Calculated properties

r2SCAN meta-GGA predicts that Tl2InScF6 (Fm-3m) (remark: doubtful: it includes the strain energy of another functional's geometry) has a ΔH_f of -2.8 eV/atom.

optB88-vdW gives InGaS2 (P63mc) (remark: without LO-TO splitting) a top zone-centre optical mode of 314 cm⁻¹.

DFT (PBE) predicts that NiCuAl (P3m1) has a near-Fermi-level density of states (DOS, window half-width ≈ 0.2 eV) of 0.547 states/eV per atom and a Fermi velocity averaged over the Fermi surface of 4.820 10⁵ m/s.

MACE-MPA-0 (machine-learned potential) predicts that NiSi2 (Fm-3m) (-0.75% biaxial strain in the (001) plane) has a ΔE vs. the undeformed cell of 0.897 meV atom⁻¹ and an average in-plane stress (tensile positive) of -1.433 GPa.

PET-OMAD-S (machine-learned potential) gives CuGaZn (Pmmm) a shear modulus (VRH average) of 34.03 GPa, a Young's modulus E in the Hill approximation of 90.55 GPa, a ν (Hill average) of 0.330, a polycrystalline longitudinal sound velocity of 4.346 km/s, a transverse sound velocity v_t of the polycrystalline aggregate of 2.187 km/s and a Debye temperature derived from elastic moduli of 293.1 K.

When CuCrO2 (R-3m) is measured, the ordered moment is 2.8 μB (for Cr, give or take 0.2, the largest moment of an elliptical helix, at 5 K, by neutron diffraction, on a single crystal). mBJ predicts that CuCrO2 (cuprous chromite) (C2/m) (external pressure of 5 GPa) has a largest on-site spin moment of 2.700 μ_B.

DFT (PBEsol) predicts that Ti2Ag (I4/mmm) (constrained to the Zr2Ag lattice) (remark: without LO-TO splitting) has a top zone-centre optical mode of 226 cm⁻¹.

MACE-MPA-0 (machine-learned potential) predicts that Zr2Ta3C5 (R-3m) ((0001)-plane biaxial strain: -3.6%) has an average volume per atom of 11 Å³/atom.

DFT (PBEsol) gives LiVF5 (C2/c) (ferromagnetic) a unit-cell edge length c of 7.443 Å, a density ρ of 2.881 g/cc, a mean nearest-neighbour distance of 1.837 Å and a β (conventional cell) of 117.7 deg.

Experiment gives NaCuO (I4/mmm) a volume of 15.27 Å³/atom (diffraction). LDA+U gives NaCuO (I4/mmm) an average volume per atom of 14 Å³/atom.

WC predicts that AgTe2Se (I4/mmm) (under uniaxial strain of -1.5% in the [001] direction) has a Fermi velocity averaged over the Fermi surface of 7.447 10⁵ m/s and a uniaxial tensile stress (negative in compression) of -1.479 GPa.

HSE06 hybrid DFT gives a two-dimensional (2D) nanosheet of MoPtS4 (remark: doubtful: this k-mesh is coarse for a metal) a work function of 5.6 eV.

r2SCAN+D3(BJ) gives InGaSSe (R3m) (-3% uniaxial strain along [11-20]) an effective mass of electrons of 0.16 m0.

r2SCAN+D3(BJ) gives pyrite-type ruthenium disulfide (starting from the P1 structure) a total energy with respect to the pyrite-type structure of 0.000 meV atom⁻¹.

TPSS predicts that CsCuCl2 (Cmcm) (remark: doubtful) has a directional harmonic mean hole mass ⟨1/m_h*⟩⁻¹ of 2.539 m0.

DFT (PBEsol) predicts that MnTe (manganese telluride) (P63/mmc) (under uniaxial strain of +1% in the [11-20] direction) (remark: not the ground state; doubtful) has a near-Fermi-level density of states (DOS, window half-width ≈ 0.2 eV) of 1.007 states/eV per atom, a Fermi velocity averaged over the Fermi surface of 3.369 10⁵ m/s and a spin polarization around the Fermi energy of -35.84 %.

DFT-LDA gives Zn2STe (P3m1) ((11-20)-plane biaxial strain: -2.25%) a lowest zone-centre optic mode frequency (negative when imaginary) of 44.94 cm⁻¹.

Experimentally, MgO (Fm-3m) at ambient pressure has a band gap of 7.8 eV (direct). PBE0@PBE predicts that rock salt magnesium oxide (external pressure of 6 GPa) has a calculated direct gap E_g,dir of 7.684 eV.

HSE06@PBE gives PbMgSe2 (R3m) a calculated direct gap E_g,dir of 2.418 eV.

rSCAN predicts that MgHg4O5 (R3m) (remark: doubtful: it includes the strain energy of another functional's geometry) has a ΔH_f of -0.7 eV/atom.

DFT-LDA gives FeBN2 (P-3m1) a near-Fermi-level density of states (DOS, window half-width ≈ 0.2 eV) of 0.407 states/eV per atom.

DFT (PBE) gives Cs2Pb2Cl3I3 (Pmm2) (external pressure of 1.5 GPa) a distance from iodine to the furthest atom in its first coordination sphere of 3.193 Å and a volumetric change of -7.536 %.

As measured, Mn3Sn (phase not stated) has an ordered moment of 3 μB (for Mn, approximate, non-collinear 120 degree order). DFT (PBE) gives Mn3Sn (I4/mmm) a near-Fermi-level density of states (DOS, window half-width ≈ 0.2 eV) of 0.603 states/eV per atom, a Fermi velocity averaged over the Fermi surface of 2.669 10⁵ m/s, a spin polarization around the Fermi energy of -67.69 % and a largest on-site spin moment of 2.988 μ_B.

DFT (PBE) gives CoNi3Si8 (C2/m) (under uniaxial strain of +1% in the [010] direction) a near-Fermi-level density of states (DOS, window half-width ≈ 0.4 eV) of 0.222 states/eV per atom, a ΔE vs. the undeformed cell of 0.750 meV atom⁻¹ and a uniaxial tensile stress (negative in compression) of 1.821 GPa.